Task: estimate the MACE-MPA-0 (machine-learned potential) result for Ge₂O₃ (space group P2₁/c, #14).
Answer: lowest q = 0 optical phonon frequency ν_opt (minus sign if imaginary) 83.01 1/cm

Q: What does r²SCAN+D3(BJ) give for GaAl₂Ag₃O₆ (space group C2/m, #12)?
A: The V/N is 11 Å³/atom.

Task: estimate the HISS result for AgPd₄Y (space group F4̄3m, #216).
Answer: calculated VBM–CBM gap 0.0 eV

Q: What does mBEEF give for In3GaS4 (space group Cmcm) (remark: doubtful: it includes the strain energy of another functional's geometry)?
A: The enthalpy of formation is -0.6 eV/atom.

Q: What does PET-MAD-S 1.6 (machine-learned potential) give for MgZnTe2 (space group P-4m2) (+1.2% uniaxial strain along [001])?
A: The total energy per atom referenced to zero strain is 0.514 meV/atom and the uniaxial stress (tension positive) is 0.439 GPa.

Task: estimate the HSE03 result for Ag₄HfMg (space group Cmmm, #65) (under an applied pressure of 6 GPa).
Answer: calculated VBM–CBM gap 0.0 eV

As measured, unstrained KN3 (I4/mcm) has a highest zone-centre phonon of 2030 cm⁻¹ (powder, IR spectroscopy).
Q: What does r2SCAN meta-GGA give for KN₃ (space group R3̄m, #166) (sheared by +6.75% between the [11̄00] and [112̄0] axes) (remark: without LO-TO splitting)?
A: The top zone-centre optical mode is 2146 1/cm.

Q: What does r2SCAN meta-GGA give for CuRb₃I₂ (space group Immm, #71)?
A: The lowest q = 0 optical phonon frequency ν_opt (minus sign if imaginary) is 36.07 1/cm.

In experiments on unstrained TaYO4 (C2/c), the band gap is 5.0 eV (transmittance).
Task: estimate the DFT (PBEsol) result for TaYO₄ (space group Cmc2₁, #36) (fixed LaTaO₄ cell).
Answer: calculated minimum direct band gap 3.672 eV

Task: estimate the r²SCAN+rVV10+SOC result for ZrCu₂Te₃ (space group C2/m, #12) (under an applied pressure of 4 GPa).
Answer: DOS near EF (about ±0.4 eV) 0.118 states/eV per atom

In experiments on unstrained Mg2GeO4 (Fd-3m), the volume is 10.01 Å³/atom (diffraction).
Task: estimate the DFT-LDA result for Mg₂GeO₄ (space group Fd3̄m, #227) (+1% (001) biaxial strain).
Answer: V/N 10 Å³/atom

Task: estimate the HSE06 hybrid DFT result for Cu₃Pt₂Sr (space group P6/mmm, #191).
Answer: DOS near EF (about ±0.2 eV) 0.238 states/eV per atom

Q: What does r2SCAN meta-GGA give for MgLa2Zn (space group P4/mmm)?
A: The lowest q = 0 optical phonon frequency ν_opt (minus sign if imaginary) is 82.61 1/cm.

Q: What does DFT (PBEsol) give for Nb2W3Ta4 (space group P-3m1) (on the lattice of Nb2W3Mo4)?
A: The lowest q = 0 optical phonon frequency ν_opt (minus sign if imaginary) is 99.48 1/cm.

Q: What does HSEsol give for V₂Se (space group P4/nmm, #129)?
A: The DOS near EF (about ±0.4 eV) is 0.569 states/eV per atom.

Task: estimate the r2SCAN meta-GGA result for BaAsPN₄ (space group Cc, #9).
Answer: average electron effective mass 0.64 m_e

Task: estimate the r2SCAN meta-GGA result for chalcopyrite SnZnN₂ (space group I4̄2d, #122).
Answer: ρ 6.534 g/cm3, ⟨dNN⟩ 2.057 Å, lattice constant a 4.745 Å, lattice constant c 9.575 Å and mean distance between the nitrogen site and the 4 closest atoms 2.061 Å

Task: estimate the r2SCAN meta-GGA result for Cu₃O (space group P3̄1m, #162) (under an applied pressure of 3 GPa).
Answer: calculated VBM–CBM gap 0.0 eV

Task: estimate the HSE06 hybrid DFT result for AlB3N3Sb (space group R3m).
Answer: enthalpy of formation -0.2 eV/atom

Task: estimate the HSE06 hybrid DFT result for BiYK₂S₄ (space group P2/m, #10) (+2.25% [100] uniaxial strain, lateral dimensions fixed).
Answer: ⟨dNN⟩ 2.901 Å, minimum distance from Y to its nearest neighbors 2.780 Å and distance from Y to its farthest first-shell neighbor 2.795 Å

Q: What does PET-OMat-S (machine-learned potential) give for Al₂Co₃Mo₃ (space group R32, #155) (under an applied pressure of 4 GPa)?
A: The lowest q = 0 optical phonon frequency ν_opt (minus sign if imaginary) is 56.71 1/cm.

Task: estimate the DFT (PBEsol) result for AlBN₂ (space group R3m, #160) (under an applied pressure of 1.5 GPa).
Answer: calculated VBM–CBM gap 3.0 eV

Q: What does DFT (PBEsol) give for YCsTe₂ (space group R3m, #160)?
A: The isotropic shear modulus μ (Hill approximation) is 16.49 GPa, the Young's modulus E in the Hill approximation is 41.70 GPa, the elastic stiffness constant C11 is 47.57 GPa, the elastic stiffness constant C12 is 18.67 GPa and the elastic stiffness constant C13 is 18.69 GPa.

When TiN (Fm-3m) is measured, the formation enthalpy is -338.1 kJ/mol, or -1.752 eV/atom (298 K).
Q: What does SevenNet-0 (machine-learned potential) give for TiN (space group P6̄2m, #189)?
A: The enthalpy of formation is -1.4 eV/atom.